Computed values

Formula  Space group  Case  experiment  Functional  Result
GaSiO3  P-31m  +2.25% shear strain between [0001] and [11-20]  -  HSE06  theoretical smallest direct gap 5.431 eV
LuPO₄ (lutetium phosphate)  No. 125  -  LuPO4 (I41/amd): optical gap 8.6 eV (host exciton creation energy)  AM05  theoretical smallest direct gap 4.787 eV
PbSe₂ (lead diselenide)  No. 205  under biaxial strain of +1.2% in the (111) plane  -  HSE06  theoretical smallest direct gap 1.227 eV; energy relative to the unstrained cell 0.936 meV/atom; mean in-plane stress, positive in tension 0.400 GPa
Li₃NbO₄ (lithium orthoniobate)  No. 139  under 1.5 GPa  -  GW (G0W0 from PBEsol)  theoretical smallest direct gap 2.860 eV
Na₂KAs  No. 225  -  -  rSCAN  theoretical smallest direct gap 1.109 eV
Li2LaYSe4  P2/m  -  -  r²SCAN  theoretical smallest direct gap 2.063 eV
Ba2Ca2As2O  I4/mmm  -  -  r2SCAN0  theoretical smallest direct gap 1.995 eV
Al₃GaAs₂PSb  No. 6  under biaxial strain of +0.5% in the (001) plane  -  HSE06  theoretical smallest direct gap 0.946 eV; energy relative to the unstrained cell 0.586 meV/atom; mean in-plane stress, positive in tension 0.783 GPa